Compound & Symmetry & Functional & Volume [Å³/atom] & lab value \\
\hline
Li$_{2}$BaO(O$_{2}$) & #123 & r2SCAN & 13.0 & - \\
Cs$_{2}$S & #136 & PBE & 55.9 & Cs2S (Pnma): volume 39.93 Å³/atom (diffraction) \\
K$_{2}$NaIrF$_{6}$ & #225 & r2SCAN & 14.7 & - \\
CaMgCu$_{2}$As$_{2}$ & #166 & r2SCAN & 18.9 & - \\